- K2Ce(PO4)2 (I41/amd): vdW-DF2 length of lattice vector a 6.991 Å, c-axis lattice parameter 18.063 Å; vs measured: a = 7.032, c = 16.68 Å (diffraction)
- titanium(III) oxybromide (Pmmn), on the r2SCAN+U+rVV10 structure: CAM-B3LYP calculated direct band gap 5.84 eV; vs measured: band gap = 1.65 eV (bulk)